Computed values

* L12 Pt3Ga in Pm-3m: PBEsol formation energy from the elements -0.5 eV/atom; vs observed: formation enthalpy = -165 kJ/mol, or -0.428 eV/atom (powder, direct synthesis calorimetry at 1373 K)
* Sr2CdMoO6 in I4/m: HSE06 formation energy from the elements -2.3 eV/atom